First-principles data

Compound; Symmetry; Theory; Result; experiment
FeTcF7; P-1; r²SCAN+U; calculated smallest valence-to-conduction band separation at the same k-point 1.22 eV; -
Ba2ThGeO6; Fm-3m; HSE06 hybrid DFT; calculated smallest valence-to-conduction band separation at the same k-point 5.97 eV; -
KAgS; Fddd; HSE06 hybrid DFT; calculated smallest valence-to-conduction band separation at the same k-point 2.88 eV; -
wurtzite AlAs; P63mc; HSEsol; "calculated smallest valence-to-conduction band separation at the same k-point 2.50 eV; density ρ 3.75 g/cm3; decomposition energy ΔEd (compound minus competing phases) 5 meV/atom"; "AlAs (F-43m): smallest direct gap = 3.13 eV (Gamma-Gamma); AlAs (phase not stated): density = 3760 kg/m³, or 3.76 g/cm³ (4 K)"
Li5La6O6I13; Cm; HSE06 hybrid DFT; calculated smallest valence-to-conduction band separation at the same k-point 2.40 eV; -
Y2HgS4; Fd-3m; r2SCAN meta-GGA; calculated smallest valence-to-conduction band separation at the same k-point 0.71 eV; -
AgAlSe2; P3m1; HSE06 hybrid DFT; "calculated smallest valence-to-conduction band separation at the same k-point 2.01 eV; density ρ 5.66 g/cm3; decomposition energy ΔEd (compound minus competing phases) 95 meV/atom"; "AgAlSe2 (I-42d): band gap = 2.55 eV; AgAlSe2 (chalcopyrite, I-42d): density = 5.07 g/cm³ (X-ray)"
CuScS2; P3m1; r²SCAN+D4; calculated smallest valence-to-conduction band separation at the same k-point 1.74 eV; smallest direct gap = 2.3 eV (optical absorption)
delafossite-type CuTaN2; -; HSE06 hybrid DFT; calculated smallest valence-to-conduction band separation at the same k-point 1.73 eV; -
Na3NbO4; Pmn2_1; r2SCAN meta-GGA; calculated smallest valence-to-conduction band separation at the same k-point 4.75 eV; -
As2NH3I4; P1; HSE06 hybrid DFT; calculated smallest valence-to-conduction band separation at the same k-point 2.90 eV; -
(H3O)H3SCl2; Pm; r²SCAN+D4; calculated smallest valence-to-conduction band separation at the same k-point 5.56 eV; -
NbSe2Cl2; C2/m; HSE06 hybrid DFT; calculated smallest valence-to-conduction band separation at the same k-point 1.59 eV; -
Cs4IO(IO3)3; P1; HSE06 hybrid DFT; calculated smallest valence-to-conduction band separation at the same k-point 3.47 eV; -
Mg3PoSe2; Cc; HSE06 hybrid DFT; calculated smallest valence-to-conduction band separation at the same k-point 2.35 eV; -
ZnTaWO6; Cmmm; r2SCAN meta-GGA; calculated smallest valence-to-conduction band separation at the same k-point 1.08 eV; -
AcOF; R-3m; HSE06 hybrid DFT; calculated smallest valence-to-conduction band separation at the same k-point 5.88 eV; -
FrFeF3; C2/c; HSE06 hybrid DFT; "calculated smallest valence-to-conduction band separation at the same k-point 3.19 eV; density ρ 5.55 g/cm3"; -
Y2Cr3O12; P1; r²SCAN+U; calculated smallest valence-to-conduction band separation at the same k-point 2.80 eV; -
NaTl2VS4; I-42m; HSE06 hybrid DFT; calculated smallest valence-to-conduction band separation at the same k-point 2.51 eV; -
CrVCl4; C2/c; r²SCAN+U+rVV10; calculated smallest valence-to-conduction band separation at the same k-point 1.61 eV; -
Tl3TaO4; P63; HSE06 hybrid DFT; "calculated smallest valence-to-conduction band separation at the same k-point 4.03 eV; density ρ 6.40 g/cm3; decomposition energy ΔEd (compound minus competing phases) 15 meV/atom"; -
TlIr3S5; C2/m; HSE06 hybrid DFT; calculated smallest valence-to-conduction band separation at the same k-point 1.28 eV; -
BeP2O6; Fdd2; PBE0; "calculated smallest valence-to-conduction band separation at the same k-point 9.09 eV; density ρ 2.44 g/cm3"; -
ordered Sr0.5Ca0.5F2; I4_1/amd; HSE06 hybrid DFT; calculated smallest valence-to-conduction band separation at the same k-point 9.17 eV; -
RbLi3GeO4; P-1; HSE06 hybrid DFT; calculated smallest valence-to-conduction band separation at the same k-point 5.53 eV; -
LiFeW3Cl12; P2; r²SCAN+U+rVV10; calculated smallest valence-to-conduction band separation at the same k-point 3.05 eV; -
Rb2CuInBr6; R3; HSEsol; "calculated smallest valence-to-conduction band separation at the same k-point 2.24 eV; density ρ 4.30 g/cm3; decomposition energy ΔEd (compound minus competing phases) 29 meV/atom"; -
YZnInO4; R3m; HSE06 hybrid DFT; "calculated smallest valence-to-conduction band separation at the same k-point 3.41 eV; density ρ 5.82 g/cm3; decomposition energy ΔEd (compound minus competing phases) 55 meV/atom"; -
NaPSeS2; P2_1; HSE06 hybrid DFT; calculated smallest valence-to-conduction band separation at the same k-point 3.54 eV; -
Pb2LuTaO6; R3; HSE06 hybrid DFT; calculated smallest valence-to-conduction band separation at the same k-point 4.07 eV; -
PbPtF6; R-3m; HSE06 hybrid DFT; calculated smallest valence-to-conduction band separation at the same k-point 4.36 eV; -